Calculated properties

| formula | space group | system | functional | volume [Å³ per atom] | experimental value |
|---|---|---|---|---|---|
| Co7AuIn4 | P-6m2, no. 187 | at a pressure of 8 GPa | SevenNet-l3i5 (machine-learned potential) | 14.1 | - |
| Sc3Al2N5 | C2/m | +1.5% uniaxial strain along [100] | GGA-PBEsol | 10.2 | - |
| PtTe | P6_3/mmc, no. 194 | - | GGA-PBE | 22.5 | volume 19.93 Å³/atom (diffraction) |
| GeZrCSn | Pmm2, no. 25 | - | GGA-PBE | 21.5 | - |
| Cd4PTe2Br | Pmm2, no. 25 | uniaxial strain ε = +0.8% along [100] | GGA-PBE | 34.1 | - |
| LaZnSbS | P4/nmm, no. 129 | -3% biaxial strain parallel to (100) | r²SCAN | 25.1 | - |
| Na2Cl3 | R-3c, no. 167 | - | r²SCAN | 24.2 | - |
| Si2CGe | P3m1 | at 2 GPa | GGA-PBEsol | 14.7 | - |
| BaTe2 (barium ditelluride) | I4/mcm, no. 140 | +2% biaxial strain parallel to (001) | GGA-PBE | 40.8 | - |
| NaAg4Br5 | C2/m | +1.6% biaxial strain in the (001) plane | WC | 23.4 | - |
| Ag2Cr3SbO8 | R-3m, no. 166 | - | PBE+U | 12.6 | - |
| SbGa4AlN6 | P3m1 | - | PET-OMAD-S (machine-learned potential) | 12.1 | - |
| Sr2GaSbO6 | Fm-3m | +2% biaxial strain in the (110) plane | PET-MAD-S 1.6+D3(BJ) (machine-learned potential) | 12.5 | - |
| hcp lanthanum | P6_3/mmc, no. 194 | - | GGA-PBEsol | 34.6 | La (Fm-3m): volume 37.03 Å³/atom (diffraction) |
| Mg3ZnO4 | R-3m, no. 166 | - | RPBE+D3 | 9.7 | - |
| Sn2GeSi | P3m1, no. 156 | +1.5% biaxial strain parallel to (0001) | DFT-LDA | 27.2 | - |